Computed values

## ordered AlTlS₀.₅Se₁.₅ in P3m1
MACE-MPA-0 (machine-learned potential) results
remark: without LO-TO splitting
maximum zone-center phonon frequency (no LO-TO splitting): 334 1/cm

## In₄BAs₂PSb₂ in Cm
MACE-MPA-0 (machine-learned potential) results
remark: without LO-TO splitting
maximum zone-center phonon frequency (no LO-TO splitting): 446 1/cm

## BiInSb2S6 in Cm, at 8 GPa
HSE06+D3(BJ) results
remark: without LO-TO splitting
maximum zone-center phonon frequency (no LO-TO splitting): 337 1/cm

## Cu₃In in Pm3̄m
GGA-PBEsol results
remark: without LO-TO splitting
maximum zone-center phonon frequency (no LO-TO splitting): 211 1/cm

## Ti4ZnInO2 in P-6m2, -2.4% biaxial strain in the (10-10) plane
PET-OMAD-S (machine-learned potential) results
remark: without LO-TO splitting
maximum zone-center phonon frequency (no LO-TO splitting): 535 1/cm

## CuBS₂ in I4̄2d
GGA-PBEsol results
remark: without LO-TO splitting
maximum zone-center phonon frequency (no LO-TO splitting): 658 1/cm

## AgTeF6 in Fm-3m, +0.8% biaxial strain in the (111) plane
GGA-PBEsol results
remark: without LO-TO splitting
maximum zone-center phonon frequency (no LO-TO splitting): 456 1/cm

## ZnGeP₂ in P4̄m2
GGA-PBEsol results
remark: without LO-TO splitting
maximum zone-center phonon frequency (no LO-TO splitting): 374 1/cm
experiment: ZnGeP2 (I-42d): highest zone-centre phonon = 399 cm⁻¹ (optical phonon spectroscopy)

## ordered CsSnCl₂.₅I₀.₅ in Amm2, (001) biaxial strain, ε = -1%
GGA-PBEsol results
remark: without LO-TO splitting
maximum zone-center phonon frequency (no LO-TO splitting): 230 1/cm

## AlBSb₂ in P4̄m2
GGA-PBEsol results
remark: without LO-TO splitting
maximum zone-center phonon frequency (no LO-TO splitting): 517 1/cm

## BaCaIr2Ge6 in Amm2
r²SCAN results
remark: without LO-TO splitting
maximum zone-center phonon frequency (no LO-TO splitting): 246 1/cm

## AsSe₂ in C2/m
DFT-LDA results
remark: without LO-TO splitting
maximum zone-center phonon frequency (no LO-TO splitting): 266 1/cm

## KCaCoH6 in F-43m
PET-OMat-S+D3(BJ) (machine-learned potential) results
remark: without LO-TO splitting
maximum zone-center phonon frequency (no LO-TO splitting): 1804 1/cm

## BeCaSSe in P3m1
MACE-MPA-0 (machine-learned potential) results
remark: without LO-TO splitting
maximum zone-center phonon frequency (no LO-TO splitting): 494 1/cm

## Bi₂O₃ in R3̄c
r²SCAN results
remark: without LO-TO splitting
maximum zone-center phonon frequency (no LO-TO splitting): 534 1/cm

## Ta₂W₄Nb in R3̄m
GGA-PBEsol results
remark: without LO-TO splitting
maximum zone-center phonon frequency (no LO-TO splitting): 246 1/cm

## Co2NiAl3 in P4/mmm
r²SCAN results
remark: without LO-TO splitting
maximum zone-center phonon frequency (no LO-TO splitting): 403 1/cm

## ordered Hg₀.₆Zn₀.₄Te in R3m
GGA-PBEsol results
remark: without LO-TO splitting
maximum zone-center phonon frequency (no LO-TO splitting): 182 1/cm

## TlCdFCl2 in P21/m
rVV10 results
remark: without LO-TO splitting
maximum zone-center phonon frequency (no LO-TO splitting): 337 1/cm

## BaSrPtI in P2₁/m
HSE results
remark: without LO-TO splitting
maximum zone-center phonon frequency (no LO-TO splitting): 132 1/cm

## LaSbS₂F₂ in Pmn2₁
r²SCAN results
remark: without LO-TO splitting
maximum zone-center phonon frequency (no LO-TO splitting): 382 1/cm

## Nb₃Ru in Fm3̄m
MACE-MPA-0 (machine-learned potential) results
remark: without LO-TO splitting
maximum zone-center phonon frequency (no LO-TO splitting): 230 1/cm

## ScCuSe2 in Pnma
r²SCAN results
remark: without LO-TO splitting
maximum zone-center phonon frequency (no LO-TO splitting): 288 1/cm

## ordered SnSe₀.₅S₁.₅ in R3̄m
r²SCAN results
remark: without LO-TO splitting
maximum zone-center phonon frequency (no LO-TO splitting): 312 1/cm